{"compound": "L21 TiCu2In", "method": "PET-OMAD-S (machine-learned potential)", "G_VRH [GPa]": 43.69, "aggregate Young's modulus Y (VRH) [GPa]": 117.4, "elastic tensor component C11 [GPa]": 148.5, "elastic tensor component C12 [GPa]": 113.1, "elastic tensor component C44 [GPa]": 78.75, "VRH Poisson's ratio": 0.343}
{"compound": "TaW2Cu", "space_group": "F-43m", "method": "GGA-PBEsol", "G_VRH [GPa]": 58.93, "aggregate Young's modulus Y (VRH) [GPa]": 163.9, "elastic tensor component C11 [GPa]": 279.6, "elastic tensor component C12 [GPa]": 233.6, "elastic tensor component C44 [GPa]": 108.3, "VRH Poisson's ratio": 0.390}
{"compound": "InGaO2", "space_group": "R-3m", "method": "PET-OMAD-S (machine-learned potential)", "G_VRH [GPa]": 77.04, "aggregate Young's modulus Y (VRH) [GPa]": 193.4, "elastic tensor component C11 [GPa]": 236.6, "elastic tensor component C12 [GPa]": 86.45, "elastic tensor component C13 [GPa]": 47.61, "elastic tensor component C33 [GPa]": 356.4}
{"compound": "molybdenum diboride (MoB2)", "space_group": "P6/mmm", "system": "on the lattice of VB2", "method": "PET-MAD-S 1.6 (machine-learned potential)", "G_VRH [GPa]": 202.5, "aggregate Young's modulus Y (VRH) [GPa]": 529.3, "elastic tensor component C11 [GPa]": 676.0, "elastic tensor component C12 [GPa]": 282.9, "elastic tensor component C13 [GPa]": 381.2, "elastic tensor component C33 [GPa]": 680.3, "measured": "unstrained MoB2 (phase not stated): Young's modulus = 569 GPa"}
{"compound": "rock-salt scandium phosphide", "space_group": "Fm-3m", "method": "PET-OMAD-S (machine-learned potential)", "G_VRH [GPa]": 60.15, "aggregate Young's modulus Y (VRH) [GPa]": 150.1, "elastic tensor component C11 [GPa]": 239.3, "elastic tensor component C12 [GPa]": 28.78, "elastic tensor component C44 [GPa]": 40.60, "VRH Poisson's ratio": 0.247}
{"compound": "rock-salt hafnium carbide", "system": "at 8 GPa", "method": "PET-OMAD-S (machine-learned potential)", "G_VRH [GPa]": 173.3, "aggregate Young's modulus Y (VRH) [GPa]": 427.3, "elastic tensor component C11 [GPa]": 595.0, "elastic tensor component C12 [GPa]": 101.7, "elastic tensor component C44 [GPa]": 136.5, "VRH Poisson's ratio": 0.232, "measured": "HfC (B1 NaCl, Fm-3m) at ambient pressure: C12 = 114 GPa (298 K), C44 = 180 GPa (298 K); HfC (Fm-3m) at ambient pressure: shear modulus = 193 GPa (polycrystal, 298 K, C/Hf 0.967, adjusted to zero porosity), C11 = 500 GPa, Poisson's ratio = 0.18 (298 K); HfC (rock salt, Fm-3m) at ambient pressure: Young's modulus = 424 GPa"}
{"compound": "antifluorite sodium selenide", "space_group": "Fm-3m", "method": "GGA-PBEsol", "G_VRH [GPa]": 15.53, "aggregate Young's modulus Y (VRH) [GPa]": 38.70, "elastic tensor component C11 [GPa]": 46.25, "elastic tensor component C12 [GPa]": 15.01, "elastic tensor component C44 [GPa]": 15.46}
{"compound": "SrCa3S4", "space_group": "Pm-3m", "method": "GGA-PBEsol", "G_VRH [GPa]": 39.44, "aggregate Young's modulus Y (VRH) [GPa]": 96.78, "maximum zone-centre vibrational frequency of the computational cell [cm-1]": 267.9, "alloy formation enthalpy from the Fm-3m parent compounds CaS and SrS [meV per atom]": 24.28, "VRH Poisson's ratio": 0.227, "longitudinal wave velocity of the polycrystalline aggregate [km/s]": 6.144}
{"compound": "Cu3AgI4", "space_group": "P-43m", "method": "GGA-PBE", "G_VRH [GPa]": 11.18, "aggregate Young's modulus Y (VRH) [GPa]": 30.27, "alloy formation enthalpy from the F-43m parent compounds CuI and AgI [meV per atom]": 9.407, "VRH Poisson's ratio": 0.354, "longitudinal wave velocity of the polycrystalline aggregate [km/s]": 3.000, "speed of sound (shear waves, polycrystal) [km/s]": 1.425}
{"compound": "galena (PbS)", "space_group": "Fm-3m", "method": "LDA", "G_VRH [GPa]": 34.58, "aggregate Young's modulus Y (VRH) [GPa]": 88.09, "elastic tensor component C11 [GPa]": 162.3, "elastic tensor component C12 [GPa]": 16.10, "elastic tensor component C44 [GPa]": 19.85, "VRH Poisson's ratio": 0.274, "measured": "shear modulus = 34.3 GPa (treated as isotropic solid), Young's modulus = 83.3 GPa (galena, isotropic mean value for mineral), C11 = 127 GPa (galena, single crystal, 298 K), C12 = 28.9 GPa (galena, 298 K), C44 = 25 GPa (single crystal), Poisson's ratio = 0.28 (rock salt, ultrasonic sound velocity)"}
{"compound": "YTlTe2", "space_group": "R-3m", "method": "PET-OMAD-S (machine-learned potential)", "G_VRH [GPa]": 20.25, "aggregate Young's modulus Y (VRH) [GPa]": 51.01, "elastic tensor component C11 [GPa]": 62.19, "elastic tensor component C12 [GPa]": 17.97, "elastic tensor component C13 [GPa]": 26.01, "elastic tensor component C33 [GPa]": 53.97}
{"compound": "cubic niobium monocarbide", "system": "at 2 GPa", "method": "PET-OMAD-S (machine-learned potential)", "G_VRH [GPa]": 137.2, "aggregate Young's modulus Y (VRH) [GPa]": 352.5, "elastic tensor component C11 [GPa]": 555.1, "elastic tensor component C12 [GPa]": 132.5, "elastic tensor component C44 [GPa]": 102.0, "VRH Poisson's ratio": 0.285, "measured": "NbC (Fm-3m) at ambient pressure: shear modulus = 182 GPa, Young's modulus = 580 GPa, Poisson's ratio = 0.22 (298 K); NbC (rock salt, Fm-3m) at ambient pressure: C11 = 620 GPa (single crystal), C12 = 200 GPa (single crystal), C44 = 150 GPa (single crystal)"}
{"compound": "Cd2HgS2Se", "space_group": "I-4m2", "method": "PET-MAD-S 1.6 (machine-learned potential)", "G_VRH [GPa]": 13.70, "aggregate Young's modulus Y (VRH) [GPa]": 37.87, "elastic tensor component C11 [GPa]": 78.58, "elastic tensor component C12 [GPa]": 34.76, "elastic tensor component C13 [GPa]": 48.55, "elastic tensor component C33 [GPa]": 62.02}
{"compound": "TiNb2", "space_group": "P-3m1", "method": "MACE-MPA-0 (machine-learned potential)", "G_VRH [GPa]": 24.50, "aggregate Young's modulus Y (VRH) [GPa]": 69.45, "elastic tensor component C11 [GPa]": 176.2, "elastic tensor component C12 [GPa]": 133.9, "elastic tensor component C13 [GPa]": 121.4, "elastic tensor component C33 [GPa]": 157.6}
{"compound": "lithium oxide (Li2O)", "space_group": "Fm-3m", "method": "GGA-PBEsol", "G_VRH [GPa]": 72.54, "aggregate Young's modulus Y (VRH) [GPa]": 169.1, "elastic tensor component C11 [GPa]": 209.8, "elastic tensor component C12 [GPa]": 21.61, "elastic tensor component C44 [GPa]": 60.90, "measured": "Young's modulus = 140 GPa (ceramic), C11 = 202 GPa (300 K, inelastic neutron scattering), C12 = 21.5 GPa (300 K, inelastic neutron scattering), C44 = 59 GPa (300 K, inelastic neutron scattering)"}
{"compound": "CsKBr2", "space_group": "P4/mmm", "method": "PET-OMAD-S (machine-learned potential)", "G_VRH [GPa]": 6.31, "aggregate Young's modulus Y (VRH) [GPa]": 16.16, "maximum zone-centre vibrational frequency of the computational cell [cm-1]": 101.2, "alloy formation enthalpy from the Fm-3m parent compounds KBr and CsBr [meV per atom]": 30.94, "VRH Poisson's ratio": 0.281, "longitudinal wave velocity of the polycrystalline aggregate [km/s]": 2.506}